Calculations on Li2MgPbS4 in I-4 with mBJ yield a hole effective mass (harmonic mean over directions) of 1.073 mₑ.
With rev-vdW-DF2, we obtain for NbMoTe4 in Amm2 a calculated bandgap energy of 0.00 eV.
With DFT-PBEsol, we obtain for PbAu2GeO4 in I222 a hole effective mass (harmonic mean over directions) of 0.579 mₑ.
With DFT-PBEsol, we obtain for rutile TiO2 in P42/mnm a mean atomic volume of 10.4 Å³/atom. Experiment gives it a volume of 10.41 Å³/atom (diffraction).
With HSE06+D3, we obtain for Ga3Se2S in P3m1 (-0.75% biaxial strain in the (0001) plane) a calculated direct gap E_g,dir of 2.184 eV, a hole effective mass (harmonic mean over directions) of 0.442 mₑ, an E_strain of 1.176 meV/atom and an average in-plane stress (σ_xx + σ_yy)/2 (tensile > 0) of -0.965 GPa.
Calculations on NiPd3InBi in P3m1 with SCAN yield an electronic DOS in a window of about ±0.2 eV centered on the Fermi energy of 0.581 states/eV per atom.
With r2SCAN+D3(BJ), we obtain for C10H6N2O4 in P-1 a wavenumber of the lowest-lying optical phonon at the Brillouin zone centre (negative if imaginary) of 43.24 cm-1.
With DFT (LDA), we obtain for MgZn4Se2Te3 in R3m a hole effective mass (harmonic mean over directions) of 0.225 mₑ.
Calculations on Cs2NbO3F in I4mm with DFT-r2SCAN (remark: doubtful) yield an electron band mass of 0.47 mₑ.
Calculations on Ta2Co7 in C2/m with MACE-MPA-0 (machine-learned potential) yield a bulk modulus B_0 of 241 GPa.
With DFT-r2SCAN, we obtain for Mo3Fe2 in P4/mmm a formation energy of 0.20 eV per atom.
With PET-OMAD-S (machine-learned potential), we obtain for Y4IrTe3 in Cmmm (P2/m order) (remark: doubtful: a label or description may not fit the structure that was computed) an energy relative to the Cmmm ordering of 0.000 meV/atom.